Crystal  Symmetry  Theory  Result  observed
γ-magnesium orthogermanate  -  HSE06  computed direct band gap 5.25 eV; theoretical density 4.39 g/cm3; signed distance to the hull of all other phases (positive above) -14 meV per atom  density 4.389 g/cm³ (spinel, single crystal, 298 K); Mg2GeO4 (spinel, Fd-3m): optical gap 5.1 eV (film, spectroscopic ellipsometry)
PbCl2-type thorium oxide  -  HSE06  computed direct band gap 5.04 eV  ThO2 (Fm-3m): band gap 5.75 eV
monoclinic CaSnP2Se6  Pc  HSE06  computed direct band gap 2.43 eV  -
triclinic CsSb(SO4)2  P1  HSE06  computed direct band gap 5.77 eV  -
tetragonal Bi2InO4Br  P4/mmm  HSE06  computed direct band gap 3.08 eV  -
rhombohedral tricalcium uranate  R-3  HSE06  computed direct band gap 4.16 eV  -
orthorhombic BeCN2  Cmc2_1  r²SCAN  computed direct band gap 2.54 eV  -
tetragonal Li2CaSbH  P4/mmm  HSE06  computed direct band gap 1.44 eV; theoretical density 3.22 g/cm3; signed distance to the hull of all other phases (positive above) 93 meV per atom  -
monoclinic BaPTe3  P2_1/c  HSE06  computed direct band gap 1.92 eV; computed electronic band gap Eg with SOC included 1.72 eV  -
tetragonal SrBi3O4Br3  I4mm  HSE06  computed direct band gap 1.86 eV  -
rhombohedral lead zirconium oxide  R3c  r²SCAN  computed direct band gap 3.53 eV  -
trigonal KAg3S2  P-3m1  HSE06  computed direct band gap 2.97 eV  -
trigonal Cs2TlI3  P-3m1  HSE06  computed direct band gap 4.12 eV  -
orthorhombic rubidium tin bromide  Pmc2_1  HSE06  computed direct band gap 1.76 eV  -
orthorhombic Rb3PdF5  Pnma  HSE06  computed direct band gap 3.95 eV  -
orthorhombic RaAsS3  Cmc2_1  HSE06  computed direct band gap 2.38 eV; computed electronic band gap Eg with SOC included 2.23 eV  -
orthorhombic Ba3GeS5  Pnma  HSE06  computed direct band gap 3.27 eV  band gap 3.0 eV (orthorhombic, single crystal)
orthorhombic As2SO6  P2_12_12  HSE06  computed direct band gap 6.02 eV  -
monoclinic AcSeBr  P2_1/c  HSE06  computed direct band gap 3.88 eV  -
monoclinic NaCu3Se2  C2/m  r²SCAN  computed direct band gap 0.19 eV  -
CaSnN2  P63/mmc  HSE06  computed direct band gap 2.67 eV  CaSnN2 (R-3m): band gap 2.3 eV (UV-vis diffuse reflectance)
CsLi2BrCl2  Immm  HSE06  computed direct band gap 6.37 eV  -
SbCN3  R-3c  HSE06  computed direct band gap 2.54 eV; theoretical density 6.13 g/cm3; signed distance to the hull of all other phases (positive above) 426 meV per atom  -
tetragonal lithium hydroxide  P4/nmm  HSE06  computed direct band gap 6.15 eV  -